Computed values

Formula, Space group, System, experiment, Functional, Remark, Electron affinity [eV]
R-Nb2O5, C2/m, "(110) surface, 7.3 Å film", Nb2O5 (phase not stated): electron affinity 4.25 eV (from conduction band minimum versus vacuum), HSE06@PBE, -, 3.36
3C-GaP, -, "(110) slab, 3.8 Å thick", "electron affinity 3.74 eV ((110) face, photoemission ionisation energy less the band gap)", LDA, -, 3.99
InP, -, "(110) film, about 8 Å thick", -, LAK, -, 3.78
In₃Ga₂As₅, Cm, "(112̄0) slab, 4.2 Å thick", -, r2SCAN, -, 3.56
B1 PbSe, -, "(001) slab, 15.5 Å thick", PbSe (Fm-3m): electron affinity 4.2 eV, SCAN, -, 3.79
CaAl2Si2-type BaCd₂As₂, -, "(101̄1) slab, 10.4 Å thick", -, HSE06@PBE, -, 3.82
As₂O₃, P2₁/c, "2D form, 2-layer", -, LDA, -, 2.55
ZnTe, -, "(101̄0)-oriented film, ~11 Å thick", -, PBEsol, -, 3.50
Y₂ScGaN₄, R3m, "(112̄0) slab, 6.6 Å thick", -, r2SCAN+rVV10, -, 1.97
HgZnSe₂, P3m1, "(112̄0) slab, 8.3 Å thick", -, r2SCAN, -, 4.34
MgCd₃S₄, P2₁/m, "(010) slab, 3.8 Å thick", -, r2SCAN, -, 4.06
GaTe, -, 2D form, -, PBEsol, -, 3.82
InGaPAs, Cm, "(010) slab, 4.1 Å thick", -, HSE06@PBE, -, 3.40
SnSi₂Ge₃, I4̄m2, "(100) slab, slab thickness 6.1 Å, H-passivated", -, HSE06, -, 3.14
PbBr2, Cmce, "sheet, 2 layers", -, LDA, -, 4.66
WTeO₆, R3̄, "(101̄0) slab, 5.9 Å thick", -, r2SCAN, -, 6.54
HfTiO₄, P2₁/m, "(010) slab, 7.7 Å thick", -, HSE06, -, 2.97
zinc-blende TiC, F-43m, "(110) surface, 14.9 Å film", -, HSE06, -, 3.10
6H-ZnS, -, "(101̄0) slab, 4.4 Å thick", "ZnS (cubic, F-43m): electron affinity 3.9 eV (298 K)", HSE06@PBE, -, 3.96
MgZnO₂, R3m, "(112̄0) slab, 6.5 Å thick", -, PBEsol, -, 3.57
LaYO3, P3m1, "(11-20) surface, 7.6 Å film", -, LDA, -, 1.53
SnPtSSe₃, -, 2D form, -, LDA, doubtful, 5.10
Cd₃S₂Te, P3̄m1, "(112̄0) slab, 4.0 Å thick", -, PBE, -, 3.73
Li₂O, Fm3̄m, "(111) slab, 10.7 Å thick", -, PBEsol, -, 1.00
Hf₃ZrSe₈, C2/m, "2D form, 1 ML", -, LDA, -, 5.30
Hg₂P₃Cl, C2/c, "(001) slab, 3.7 Å thick", -, PBE, -, 3.33
wurtzite CuH, -, "(101̄0) slab, 12.2 Å thick", -, PBEsol, -, 3.97
SnGe, P6₃mc, "(101̄0) slab, slab thickness 11.2 Å, H-passivated", -, r2SCAN+D3(BJ), -, 3.78
Si₄H, -, "2D form, F substituted for the outermost H atoms", -, optB86b-vdW, -, 5.93
Ge₂Si, P3m1, "(112̄0) slab, slab thickness 7.9 Å, H-passivated", -, PBE, -, 3.30
beta-Si₃N₄, P6₃/m, "(0001) slab, 5.8 Å thick", Si3N4 (amorphous): electron affinity 2.1 eV, PBE+D3(BJ), -, 3.62
hexagonal LiZnSb, P6₃mc, "(101̄0) slab, 15.5 Å thick", -, PBE+D3(BJ), -, 3.90